Simulation summary

gamma-InSe / SCAN+rVV10 / mean electron mass: 0.11 m_e; vs lab value: electron mass = 0.08 m_e (gamma-rhombohedral, along c, quoted measured value from earlier work)
tetragonal MgB₂S₄ in I4/m / r2SCAN / mean electron mass: 0.61 m_e
orthorhombic BaMgCdPAs in Cmc2₁ / r2SCAN / mean electron mass: 0.41 m_e
orthorhombic ordered LaSe₁.₅S₀.₅ in Imm2 / PBEsol (remark: doubtful) / mean electron mass: 0.64 m_e
rhombohedral CdInSbSe in R3m / TASK / mean electron mass: 0.08 m_e
Sn2PtS6 in C2/m / r2SCAN+D3(BJ) / mean electron mass: 0.46 m_e
InS, nanosheet / r2SCAN / mean electron mass: 0.25 m_e
trigonal Mg₂CdHf₃N₆ in P31m / N12-SX / mean electron mass: 0.72 m_e
P2-NaCoO₂ / PBEsol (remark: doubtful) / mean electron mass: 1.06 m_e
monoclinic RaPtBr₅Cl in Cm / mBEEF (remark: doubtful) / mean electron mass: 0.49 m_e
trigonal Ca₂TeCl₂ in P-3m1 / vdW-DF3-opt2 / mean electron mass: 0.53 m_e
YNbO4 in P2/c / BEEF-vdW / mean electron mass: 1.97 m_e
InMnGaF6 in P312 / HISS / mean electron mass: 0.53 m_e
monoclinic Na₂Li₃RuO₄ in C2 / PBEsol (remark: doubtful) / mean electron mass: 2.93 m_e
In3GaAl8As12 in Cm / r2SCAN-L / mean electron mass: 0.10 m_e
orthorhombic ordered In₀.₈Ga₀.₂P₀.₈As₀.₂ in Imm2 / HISS / mean electron mass: 0.10 m_e
triclinic B₅P₂AsBiSb in P1 / PBEsol+D3(BJ) / mean electron mass: 0.27 m_e
trigonal TiSi₂C₃ in P3m1 / sX-LDA (remark: doubtful) / mean electron mass: 0.77 m_e
monoclinic C₃Sn₃Si₂ in Cm / mBEEF / mean electron mass: 0.27 m_e
monoclinic ZnCdHgS₃ in Cc / PBEsol / mean electron mass: 0.09 m_e
Sb4Te4SeS3 in P1 / HSE06 (remark: doubtful: this method may have relaxed the cell to another structure than the given one) / mean electron mass: 0.36 m_e
triclinic In₂Ga₂Al₂P₃Sb₂As in P1 / r2SCAN (remark: doubtful: the gap is so narrow that the bands may be inverted) / mean electron mass: 0.15 m_e
monoclinic Pb₂TiRuO₆ in Pm / HSE12 (remark: doubtful: the k-mesh, or the interpolation on it, may be too coarse) / mean electron mass: 0.86 m_e
ZnPSeS2 in C2/m / GLLB-SC / mean electron mass: 0.27 m_e
orthorhombic BiSF in Pnma / HISS+SOC / mean electron mass: 0.66 m_e
rhombohedral Sr₂AuN in R-3m / rev-vdW-DF2 / mean electron mass: 0.14 m_e
Cd2STe in I-42d / mBJ / mean electron mass: 0.18 m_e
SrPtO3 in R-3 / HSE06 / mean electron mass: 3.06 m_e
monoclinic Pb₂HgS₂I₂ in C2/m / TM / mean electron mass: 0.40 m_e
Sr5NbV3O15 in P3m1 / PBEsol (remark: doubtful) / mean electron mass: 1.44 m_e
tetragonal AgZnCdTlS₄ in I-4 / PBEsol (remark: doubtful: the gap is so narrow that the bands may be inverted) / mean electron mass: 0.05 m_e
monoclinic ordered InSbSe₀.₅S₀.₅ in Pm / HSE06+D3 / mean electron mass: 0.42 m_e